CeLaTe6, ultrathin sheet, +0.5% biaxial strain in its plane by PET-OMat-S (machine-learned potential) => strain energy 0.680 meV atom⁻¹, average in-plane stress (tensile positive) 0.883 N/m
carborundum (space group Pmma, no. 51) by PW91 => atomic volume 10.9 Å³ per atom [experiment: SiC (51-layer polytype, R3m): volume = 10.34 Å³/atom (diffraction)]
yttrium vanadate (space group Cmmm, no. 65), at 7.5 GPa by PBE => unit cell dimension a 6.703 Å, lattice parameter b 6.886 Å, lattice constant c 3.093 Å, mass density 4.742 g/cm³, average nearest-neighbor distance 1.924 Å, average V-site bond length (6 nearest neighbors) 1.914 Å [experiment: YVO4 (I41/amd) at ambient pressure: density = 4.23 g/cm³ (single crystal, 300 K)]
Pt6Au5Zn (space group P-6m2, no. 187), +0.8% biaxial strain in the (10-10) plane by PW91 => mean density of states in a window of roughly ±0.4 eV centred on EF 0.514 states/eV per atom
Zr2SSe3 (space group P-3m1, no. 164), P-3m1 order with 12% unlike pairs by PET-OMat-S (machine-learned potential) (remark: doubtful: it includes the strain energy of another functional's geometry) => formation energy per atom -1.40 eV atom⁻¹
TaW2MoSi8 (space group P2/m) by PET-MAD-S 1.6 (machine-learned potential) => bulk modulus B0 182 GPa
LaAgCrO4 (space group P4/nmm, no. 129) by PBE+U => unit cell dimension a 3.960 Å, lattice constant c 12.35 Å
K4LiGaF8 (space group C2/m) by PET-MAD-S 1.6 (machine-learned potential) => G_VRH 21.22 GPa, E_Hill 54.25 GPa, Poisson's ratio (Hill) 0.278, speed of sound (longitudinal, polycrystalline) 4.744 km/s, aggregate shear-wave velocity VS 2.630 km/s, ΘD (elastic) 354.6 K